{"formula": "In2Zn2O5", "sg": "R3m, No. 160", "case": "point defect N_{O} (site 5 of 5), 1/20 substitution", "xc": "r2SCAN", "net spin moment of the cell [μB]": 1, "largest spin moment on one atom [μB]": 0.538}
{"formula": "Ag2GeS3", "sg": "Cmc21, No. 36", "case": "point defect Bi_{Ge}, 1/6 substitution", "observed": "undoped Ag2GeS3 (Cmc21): band gap = 1.98 eV (optical absorption edge)", "xc": "HSE06", "remark": "doubtful: a missing or small moment may come from starting with too little spin, or none", "calculated widest gap near the Fermi level [eV]": 1.560, "calculated gap between filled and empty levels [eV]": 0.000}
{"formula": "Pd2CoHf6", "sg": "Amm2, No. 38", "case": "(010) slab, 20.6 Å thick film", "xc": "r2SCAN", "work function [eV]": 4.25}
{"formula": "ordered Mg0.5Cd0.25Zn0.25S", "sg": "I-42m, No. 121", "case": "point defect Cu_{Cd}, 1/4 substitution", "xc": "r2SCAN", "net spin moment of the cell [μB]": 1, "largest spin moment on one atom [μB]": 0.457}
{"formula": "ScLuS2Br2", "case": "point defect I_{Br} (next to 2 Lu) in a sheet, 1/12 substitution", "xc": "PBEsol", "substitution energy [eV]": 0.56}
{"formula": "Mo3Nb2Ta", "sg": "Cmmm, No. 65", "case": "(010) slab, 6.9 Å thick film", "xc": "r2SCAN+rVV10", "surface energy [J/m2]": 3.04}
{"formula": "CuMgO2", "sg": "Cmme, No. 67", "case": "point defect Au_{Cu}, 1/8 substitution", "xc": "PET-MAD-S 1.6 (machine-learned potential)", "substitution energy [eV]": 2.55}
{"formula": "ordered Mg0.2Cd0.6Zn0.2Te", "sg": "R3m, No. 160", "xc": "PBEsol", "formation energy [eV/atom]": -0.46}
{"formula": "Pd2Ta", "case": "(001) surface slab, about 12 Å thick, with platinum in place of the outermost palladium", "xc": "LDA", "density of states within about 0.2 eV of the Fermi level [states/eV per atom]": 0.740}
{"formula": "ReRb2Br6", "sg": "Fm-3m, No. 225", "case": "(111) slab, 12.1 Å thick film", "xc": "revTPSS", "remark": "not the ground state", "ionization energy [eV]": 5.47}
{"formula": "ordered Hg0.25Zn0.75S0.75Se0.25", "sg": "R3m, No. 160", "case": "(11-20) slab, 5.9 Å thick film", "xc": "HISS", "calculated band gap [eV]": 3.15}
{"formula": "A15 IrMo3", "case": "point defect Bi_{Mo}, 1/24 substitution", "xc": "r2SCAN", "lattice constant a [Å]": 4.995, "mean distance from the doped site to its 14 nearest neighbours [Å]": 2.953, "change in volume per atom [%]": 1.684}
{"formula": "MgZr3", "sg": "R-3m", "case": "(11-20) surface, 12.7 Å film", "xc": "r2SCAN", "work function [eV]": 3.29}
{"formula": "AlGaZn2Ca", "sg": "Imm2, No. 44", "case": "(100) slab, 12.2 Å thick film", "xc": "PBEsol", "work function [eV]": 4.00}
{"formula": "ordered AlP0.25As0.375Sb0.375", "sg": "Cm, No. 8", "case": "neutral point defect Va_{As} (site 2 of 3), 32-site supercell, all Δμ = 0 relative to the elemental phases", "xc": "MACE-MPA-0 (machine-learned potential)", "formation energy [eV]": 3.31}
{"formula": "CoTi4Ge3", "sg": "I4/mcm, No. 140", "case": "(101) slab, 11.0 Å thick film", "xc": "LDA", "work function [eV]": 4.10}
{"formula": "NiAsO4", "sg": "I41md, No. 109", "xc": "HSE06", "remark": "doubtful", "mean electron effective mass [m_e]": 1.35}
{"formula": "PdBi2", "sg": "Pa-3, No. 205", "case": "neutral point defect Pd_{Bi}, 24-site supercell, μ_Bi at the Bi-rich limit", "xc": "MACE-MPA-0 (machine-learned potential)", "formation energy [eV]": 1.52}
{"formula": "ZrRb2Br6", "sg": "I4/m, No. 87", "case": "point defect Ba_{Rb}, 1/8 substitution", "xc": "r2SCAN", "lattice constant a [Å]": 7.512, "lattice constant c [Å]": 11.03, "mean distance from the doped site to its 12 nearest neighbours [Å]": 3.699, "change in volume per atom [%]": -0.669}
{"formula": "InLaPo2", "sg": "Amm2, No. 38", "case": "neutral point defect Cu_{i}, 24-site supercell, all Δμ = 0 relative to the elemental phases", "xc": "HSE06", "remark": "doubtful: it includes the strain energy of another functional's geometry", "formation energy [eV]": 1.02}
{"formula": "Zn2RbBO3Br2", "sg": "R32, No. 155", "case": "point defect S_{Br}, 1/8 substitution", "xc": "PBEsol", "net spin moment of the cell [μB]": 1, "largest spin moment on one atom [μB]": 0.538}
{"formula": "Sc4AsPSe2", "sg": "P2/m, No. 10", "xc": "LDA", "density of states within about 0.4 eV of the Fermi level [states/eV per atom]": 0.419}
{"formula": "Zn2CdBe2Se5", "sg": "R3m, No. 160", "case": "neutral point defect Se_{i}, 40-site supercell, all Δμ = 0 relative to the elemental phases", "xc": "HSE06", "remark": "doubtful: it includes the strain energy of another functional's geometry", "formation energy [eV]": 1.90}
{"formula": "ordered BeSe0.5Te0.5", "sg": "I-42d, No. 122", "case": "point defect I_{Te}, 1/16 substitution", "xc": "HSE06", "remark": "doubtful: it includes the strain energy of another functional's geometry", "substitution energy [eV]": 2.34}